* Be2TeSe [Cmmm]: PET-MAD-S 1.6 (machine-learned potential) formation energy -0.62 eV per atom
* bulk Janus 3R-MoSSe, 6 GPa: DFT-LDA theoretical band gap 0.30 eV; vs observed: MoSSe (P3m1): optical gap 1.68 eV (film, 1 layer, photoluminescence)
* Cu2AgSbTe4 [C2/m]: DFT (PBEsol) (remark: doubtful: the cell and its end members may not have kept one structure) energy of mixing from Ag3SbTe4 and Cu3SbTe4 in the C2/m structure 17.25 meV/atom
* intermetallic NiInSn [Ima2, no. 46]: r2SCAN+rVV10 formation energy -0.14 eV per atom
* MgScZr2N (magnesium scandium zirconium nitride) [P4/mmm, no. 123], keeping the MgScTi2N lattice: MS-PBEl density of states within about 0.2 eV of the Fermi level 0.429 states/eV per atom
* NiRhSi4 (nickel rhodium silicide) [P4/mmm, no. 123]: SG4 energy of mixing from NiSi2 and RhSi2 in the Fm-3m structure -26.46 meV/atom
* omega-titanium, uniaxially strained by +1.2% along [1-100]: GFN1-xTB (tight binding) lowest optical phonon at the zone centre (negative if imaginary) -46.95 cm⁻¹
* AgHfNbO5 (silver hafnium niobium oxide) [C2/c, no. 15], keeping the AgHfVO5 lattice: DFT (PBEsol) (remark: without LO-TO splitting) highest zone-center phonon 938 cm⁻¹
* Ti2SiAsTe2 [P-4m2, no. 115]: HSE06+D3(BJ) density of states within about 0.2 eV of the Fermi level 0.271 states/eV per atom, shear modulus (Hill average) 55.81 GPa, Young's modulus (Hill average) 134.1 GPa, elastic constant C11 208.1 GPa, elastic constant C12 64.00 GPa, elastic constant C13 44.45 GPa
* ZrSi5N8 [R-3m]: DD-RSH-CAM theoretical smallest direct gap 3.496 eV
* Al5N3As2 [R3m, no. 160]: DFT-LDA (remark: doubtful: it includes the strain energy of another functional's geometry) formation energy -0.89 eV per atom
* intermetallic Rh5Cu [P4/mmm, no. 123], 8 GPa: DFT (PBEsol) lowest optical phonon at the zone centre (negative if imaginary) 100.3 cm⁻¹
* Mg3NSb [Pm-3m], at 5 GPa: DFT-LDA volume 15.0 Å³ per atom
* intermetallic SrMgPt2Al [I-4m2, no. 119]: HSE06 hybrid DFT lowest optical phonon at the zone centre (negative if imaginary) 91.76 cm⁻¹
* intermetallic CrCoPt2 [P4/mmm, no. 123]: HISS (remark: doubtful: the cell isn't fully relaxed) magnetic moment 1.60 μB per atom
* Mg4Se3O [P-43m, no. 215], keeping the Mg4Te3O lattice: HSE06 hybrid DFT lowest optical phonon at the zone centre (negative if imaginary) 101.2 cm⁻¹